DFT results

A (0001) slab of Na₂B₃N₃S (space group P321) was studied in band alignment in G0W0 (on r2SCAN's bands), where its ionisation energy by G0W0 at the most stable face equals 4.90 eV and its electron affinity by G0W0 equals 0.79 eV.
Within r2SCAN, with faces that a learned potential relaxed and DFT didn't, delafossite NdCuO₂ is found to have a formation energy of a 5 nm particle, from slabs that a learned potential relaxed and DFT didn't of -2.324 eV per atom.
Within PBEsol, Zr₂Bi (space group I4/mmm) is found to have a theoretical band gap of 0.00 eV.
BaBe3O4H2 (space group Ama2) was studied in r²SCAN, where its formation energy equals -2.31 eV per atom.
Within r2SCAN+rVV10, Zr₇N₈ (space group Fm3̄m) is found to have a formation energy of -1.94 eV per atom.
When SrBr2(H2O)2 (phase not stated) is measured, the formation enthalpy is -1330 kJ/mol (single crystal). Within r2SCAN+rVV10, SrBr₂·2H₂O (space group C2/c) is found to have a formation energy of -1.56 eV per atom.
Within r2SCAN, Ta-doped WS₂ (10^20.7 cm⁻³) grown at 400 °C with an anion share of 0 is found to have a log10 of the holes per cm³ of 20.70, an acceptor level of 0.110 eV and a supersaturation of 0.241 eV.
RbY₂F₇ (space group Cmmm) was studied in r²SCAN, where its volume equals 17.2 Å³ per atom.
When NaAg3S2 (Fd-3m) is measured, the volume is 19.66 Å³/atom (diffraction). Within r²SCAN, NaAg₃S₂ (space group Fd3̄m) is found to have a volume of 19.9 Å³ per atom.
AlTeI (space group Pnnm) was studied in r2SCAN+rVV10, where its net magnetic moment equals 0.00 μB per atom.
Within r2SCAN+rVV10, Zr3V2As3 (space group P4/nmm) is found to have a density of 7.17 g/cm³, an energy above competing phases of 19 meV/atom, a cohesive energy of 5.69 eV/atom and a states at Fermi level of 0.46 per eV per atom.
A (110) slab of SrNiSi₃ (space group I4mm) (no spin) was studied in r²SCAN, where its surface energy equals 1.03 J/m².